r2SCAN meta-GGA predicts that α-diplatinum silicide (uniaxial strain ε = +2% along [110]) has an avg. transverse strain εT of -0.587 %.
GFN1-xTB (tight binding) gives In4Ga2AlP7 [R3m] (uniaxial strain ε = +1% along [1-100]) an elastic strain energy of 0.589 meV per atom and a tension-positive uniaxial stress of 0.799 GPa.
Experimentally, NbS2 (P63/mmc) has a band gap of 0 eV (a metal, no gap). optPBE-vdW predicts that NbS2 [Pa-3] has a calculated VBM–CBM gap of 0.00 eV.
MACE-MPA-0 (machine-learned potential) gives IrCo4Ni [P3m1] an E_form of 0.06 eV/atom.